Computed values

Formula, Symmetry, System, observed, Functional, Remark, Result
silicon(IV) oxide (SiO2), P6_322, biaxially strained by +1.2% in the (10-10) plane, -, SevenNet-0+D3(BJ) (machine-learned potential), -, "energy relative to the unstrained cell 2.528 meV/atom; mean in-plane stress, positive in tension 2.171 GPa"
fcc chromium(II) hydride, -, -, -, DFT (r2SCAN), not the ground state; doubtful, net moment 1.01 μB/atom
γ-GeTe, Pnma, +2.25% shear strain between [001] and [010], -, rev-vdW-DF2, -, energy relative to the unstrained cell 2.259 meV/atom; shear stress 1.227 GPa
yttrium orthoniobate (YNbO4), I-4m2, uniaxial strain ε = +2% along [110], -, DFT (PBEsol), doubtful, hole mass (harmonic mean over directions) 2.774 m_e
Mo2SSe2Te, P3m1, -, -, PBE+D3(BJ), -, lattice constant a 3.298 Å; lattice constant c 12.79 Å; density 7.021 g/cm³; mean distance to the nearest neighbour 2.521 Å
MoSSe, P3m1, biaxially strained by +0.5% in the (0001) plane, -, HSE06@PBE, -, calculated smallest direct gap 1.118 eV
ZrSnO4, P-3m1, +1.5% biaxial strain in the (0001) plane, -, GW (G0W0@PBE), -, calculated band gap 3.23 eV
Al3B5N8, P3m1, -, -, r2SCAN+D3(BJ), -, lattice constant a 2.624 Å; lattice constant c 27.13 Å; density 2.536 g/cm³; mean distance to the nearest neighbour 1.624 Å
VTiO4, Cmmm, biaxially strained by +2.4% in the (100) plane, -, DFT (PBEsol), -, longest distance from V to its first shell of neighbours 1.948 Å; strain normal to the (100) plane -0.881 %
potassium fluoride (KF), Fm-3m, uniaxial strain ε = -2% along [001], -, r2SCAN+D3(BJ)-ATM, -, "energy relative to the unstrained cell 1.988 meV/atom; uniaxial stress, positive in tension -1.786 GPa"
LiLu4AlSe8, F-43m, "+2.4% biaxial strain in the (110) plane, other dimensions held", -, PET-MAD-S 1.6 (machine-learned potential), -, "energy relative to the unstrained cell 11.04 meV/atom; mean in-plane stress, positive in tension 2.755 GPa"
Zn2KBO3Cl2, R32, biaxially strained by +0.8% in the (0001) plane, -, DFT (PBEsol), -, volume 20.4 Å³/atom
Ca2PI, R-3m, "under uniaxial strain of +2.4% in the [11-20] direction, other dimensions fixed", -, DFT (PBE), -, lowest optical phonon at the zone centre (negative if imaginary) 54.27 cm⁻¹; mean electronic relative permittivity 5.856; long-wavelength refractive index (mean over directions) 2.420
Cd2Si2P3I3, Cm, at 1 GPa, -, rev-vdW-DF2, -, longest distance from Si to its first shell of neighbours 2.642 Å; change in volume -3.621 %
Ga4In4SSe7, Pm, -, -, HSE06@PBE, -, calculated smallest direct gap 1.129 eV
Ni, Fm-3m, -, saturation moment per atom 0.605 μB (absolute saturation), WC, -, net moment 0.62 μB/atom
alpha-Al2O3, R-3c, at 15 GPa, "Al2O3 (corundum, R-3c) at ambient pressure: highest zone-centre phonon 751 cm⁻¹ (ceramic, Raman backscattering)", DFT (PBEsol), without LO-TO splitting, top optical phonon 803 cm-1
GaIn3As2Sb2, R3m, -, -, vdW-DF-cx, -, energy of formation -0.13 eV/atom
AlGaInN3, P3m1, -, -, PW91, -, volume 12.9 Å³/atom
Sr2InTaO6, P21/c, -, "band gap 3.84 eV (powder, diffuse reflectance)", DFT (r2SCAN), -, calculated smallest direct gap 4.864 eV
TaBaSe2, P-6m2, -, -, DFT (r2SCAN), -, density of states within about 0.2 eV of the Fermi level 0.435 states/eV per atom; mean Fermi velocity 5.170 10⁵ m/s
Ga2In2Se3Te, P3m1, strained +3.6% in shear between [11-20] and [0001], -, PBE+D3(BJ), -, energy relative to the unstrained cell 0.991 meV/atom; shear stress 0.300 GPa
AlGa6P3As4, R3m, biaxially strained by +1% in the (0001) plane, -, GFN1-xTB (tight binding), -, "energy relative to the unstrained cell 1.889 meV/atom; mean in-plane stress, positive in tension 1.294 GPa"
BiPbNi2, Amm2, -, -, DFT (PBE), -, largest spin moment on one atom 0.000 μB
cubic perovskite lead(II) titanate, -, optimization started from an orthorhombic Pmmm cell, a = 3.97 Å (cubic); PbTiO3 (P4mm): density 7.9 g/cm³ (single crystal), DFT (PBE), -, density 8.060 g/cm³; mean distance to the nearest neighbour 2.148 Å; lattice constant a 3.967 Å; shortest distance from Pb to another atom 2.805 Å
Cd4S3Te, P3m1, biaxially strained by -3.6% in the (0001) plane, -, Stillinger-Weber (force field), -, lowest optical phonon at the zone centre (negative if imaginary) 48.89 cm⁻¹
MoTiB3, Cmcm, -, -, optB88-vdW, -, calculated band gap 0.00 eV
hexagonal diamond elemental silicon, P6_3/mmc, biaxially strained by +1% in the (10-10) plane, "unstrained Si (4-layer polytype, P63/mmc): band gap 1.2 eV (optical transmission)", DFT (LDA), -, calculated band gap 0.23 eV
hafnium titanate (HfTiO4), P2_12_12, strained +3% in shear between [100] and [010], "HfTiO4 (orthorhombic, Pbcn): refractive index 2.2 (film, at 550 nm, annealed, XPS Hf:Ti 0.38:0.62)", DFT (PBEsol), -, lowest optical phonon at the zone centre (negative if imaginary) 105.0 cm⁻¹; mean electronic relative permittivity 6.108; long-wavelength refractive index (mean over directions) 2.471
Sn2Au, I4/mmm, -, -, DFT (PBE), "doubtful: the k-mesh, or the interpolation on it, may be too coarse", density of states within about 0.2 eV of the Fermi level 0.344 states/eV per atom; mean Fermi velocity 9.747 10⁵ m/s
strontium metavanadate (SrV2O6), Fm-3m, -, SrV2O6 (Pnma): volume 12.49 Å³/atom (diffraction), DFT (r2SCAN), -, volume 11.6 Å³/atom
Sn3HfS8, R-3m, -, -, BLYP, -, energy of formation -0.63 eV/atom